Simulation summary

Formula & Symmetry & Case & Method & Remark & Result & lab value \\
\hline
Pd$_{3}$RhHf$_{4}$ & Pm & Au replacing Pd (site 2 of 3), on 1 of 12 sublattice sites & r2SCAN & - & average DOS within approximately ±0.4 eV of the Fermi level 0.711 states/eV per atom & - \\
ordered RuGe$_{0.5}$Si$_{0.5}$ & Fm$\bar{3}$m & neutral Si vacancy defect, pure-element reservoirs, 32-atom supercell & OFR2 & doubtful: it includes the strain energy of another functional's geometry & formation energy E$_{f}$ 1.21 eV & - \\
SnPtS3Se & C2/m & - & HSE06 & - & computed widest band gap in the vicinity of the Fermi level 1.573 eV; computed electronic gap between occupied and empty levels 1.573 eV & - \\
TiHf$_{2}$C$_{2}$ (001) & C2/m & t$_{film}$ = 17.6 Å & r2SCAN+rVV10 & - & work function 2.92 eV & - \\
Ni$_{5}$CuSe$_{8}$ & F$\bar{4}$3m & - & PBEsol+DMFT & - & largest long-lived d-shell local moment in the paramagnetic state 0.145 Bohr magnetons; largest instantaneous d-shell moment m$_{inst}$ 1.103 Bohr magnetons & - \\
InTlSe (100) & C2/m & t$_{film}$ = 21.6 Å & r2SCAN & - & nearest-neighbor distance averaged over all atoms 2.932 Å; film thickness (nucleus to nucleus) 19.83 Å; shortest interatomic distance 2.812 Å & - \\
Ca2ScAg3 & P4/mmm & neutral Ca vacancy, 24-atom cell & r2SCAN+D3(BJ) & - & average DOS within approximately ±0.4 eV of the Fermi level 0.672 states/eV per atom & - \\
Fe3Al2Ge & P63/mmc & (10-10) surface, 4.2 Å film & HSEsol & - & computed electronic band gap 0.00 eV & - \\
BiSeI & P21/m & - & TASK & - & computed lowest direct band-gap energy E$_{dir}$ 2.575 eV & BiSeI (Pnma): smallest direct gap = 1.39 eV (film, room-temperature photoluminescence peak) \\
Zn$_{12}$SbAs$_{7}$O$_{24}$ & P1 & - & SevenNet-0+D3(BJ) (machine-learned potential) & - & formation energy -1.38 eV/atom & - \\
Cr6N2AsP & I-42m & - & HSE06 & - & computed electronic band gap 0.00 eV & - \\
B8 aluminum phosphide (10$\bar{1}$0) & - & t$_{film}$ = 12.4 Å & HSE12 & - & computed electronic band gap 0.00 eV & bulk AlP (F-43m): band gap = 2.45 eV (300 K, indirect absorption edge) \\
SrCaPt8B2 & P6/mmm & C substituting for B, 25% C & HISS+SOC & - & average DOS within approximately ±0.4 eV of the Fermi level 0.312 states/eV per atom & - \\
GaTi$_{6}$N & R$\bar{3}$ & - & PET-MAD-S 1.6 (machine-learned potential) & without LO-TO splitting & highest phonon wavenumber at q = 0 (without LO–TO splitting) 604 cm⁻¹ & - \\
A15 tungsten (110) & - & t$_{film}$ = 15.1 Å & GAM & - & work function 4.56 eV & W (Im-3m): work function = 5.25 eV ((110) face, clean surface) \\
cristobalite-like germanium diselenide & I$\bar{4}$2d & Re replacing Ge, on 1 of 10 sublattice sites & Hartree-Fock & - & computed electronic gap between occupied and empty levels 1.120 eV & - \\